First-principles data

According to r2SCAN+U, CoPtRh$_{2}$O$_{6}$ (space group Cmmm, orthorhombic) has a volume of 11.0 Å³/atom.

According to r2SCAN+rVV10, NbSiSe (space group P4/nmm, tetragonal) has a volume of 18.4 Å³/atom.

At the r2SCAN+D4 level, SiH3F (space group Cmc21) shows a volume of 13.3 Å³/atom.

According to r²SCAN, Na4Li (space group R-3m) has a volume of 34.4 Å³/atom.

According to r²SCAN, PbTa2O6 (space group R3m) has a volume of 13.9 Å³/atom.

In experiments on BaCa2MgSi2O8 (P-3), the volume is 12.38 Å³/atom (diffraction). At the HSE06 level, BaCa2MgSi2O8 (space group P-3) shows a volume of 12.4 Å³/atom.

According to r2SCAN+U, double perovskite Ca$_{2}$CrReO$_{6}$ has a volume of 11.2 Å³/atom.

At the r2SCAN+rVV10 level, Mn3Rh4Bi (space group I4/mmm) shows a volume of 15.0 Å³/atom.

At the HSE06 level, K2Ag2ZrTe4 (space group C222) shows a volume of 34.6 Å³/atom.

According to r²SCAN, Ba$_{4}$N$_{2}$Se (space group Cmcm, orthorhombic) has a volume of 28.7 Å³/atom.

At the r2SCAN+rVV10 level, KNbV$_{2}$O$_{8}$ (space group R$\bar{3}$m, rhombohedral) shows a volume of 16.6 Å³/atom.

At the r²SCAN level, PdCuSn (space group F$\bar{4}$3m, cubic) shows a volume of 18.6 Å³/atom.

At the GGA-PBEsol level, MgZr$_{2}$Ru (space group P4/mmm, tetragonal) shows a volume of 19.1 Å³/atom.

According to GGA-PBE, CuBrCl$_{8}$ (space group P1, triclinic) has a volume of 38.8 Å³/atom.

At the r2SCAN+U level, Cs$_{2}$CrTiCl$_{6}$ (space group C2/m, monoclinic) shows a volume of 28.8 Å³/atom.

According to r2SCAN+rVV10, ordered Hf$_{0.5}$Zr$_{0.5}$I$_{3}$ (space group Pmn2$_{1}$, orthorhombic) has a volume of 38.0 Å³/atom.

At the r2SCAN+U level, La$_{2}$CuTiO$_{6}$ (space group P2/m, monoclinic) shows a volume of 12.2 Å³/atom.

In experiments on KH9O5 (P21/c), the volume is 9.34 Å³/atom (diffraction). At the r²SCAN level, KOH·4H$_{2}$O (space group Cmm2, orthorhombic) shows a volume of 8.0 Å³/atom.

According to r2SCAN+rVV10, Ra2Bi4O7I2 (space group P1) has a volume of 23.3 Å³/atom.

According to r²SCAN, VCrReMn (space group P4/nmm) (no spin) has a volume of 12.4 Å³/atom.

At the HSEsol level, K$_{2}$CuP (space group Cmcm, orthorhombic) shows a volume of 25.6 Å³/atom.

At the r²SCAN level, LaPtAl (space group P-6m2) shows a volume of 23.4 Å³/atom.

At the GGA-PBE level, Co$_{5}$Pt (space group P$\bar{6}$2m, hexagonal) shows a volume of 11.8 Å³/atom.

According to r²SCAN, CsPtP (space group P21/c) has a volume of 28.5 Å³/atom.

Measurements on Sb2Te3 (R-3m) find a volume of 31.24 Å³/atom (diffraction). At the r2SCAN+D4 level, Sb2Te3 (space group Pmm2) shows a volume of 31.0 Å³/atom.

According to r2SCAN+U, RbFeMoF$_{6}$ (space group I$\bar{4}$m2, tetragonal) has a volume of 15.9 Å³/atom.

At the GGA-PBE level, LiBaInSb2 (space group P2/m) shows a volume of 32.6 Å³/atom.

According to r2SCAN+rVV10, SrY$_{2}$PdO$_{5}$ (space group P4/mbm, tetragonal) has a volume of 13.3 Å³/atom.

According to r²SCAN, EuAu$_{4}$Si$_{2}$ (space group Cmmm, orthorhombic) has a volume of 18.9 Å³/atom.

In experiments on WMnSr2O6 (P21/c), the volume is 12.92 Å³/atom (diffraction). According to r2SCAN+U, WMnSr₂O₆ (space group R3̄, #148) has a volume of 12.3 Å³/atom.

As measured, ZnTe (F-43m) has a volume of 28.22 Å³/atom (diffraction). According to HSE06, zinc-blende ZnTe has a volume of 29.1 Å³/atom.

At the r2SCAN+rVV10 level, MnF$_{2}$·2H$_{2}$O (space group Imm2, orthorhombic) shows a volume of 8.3 Å³/atom.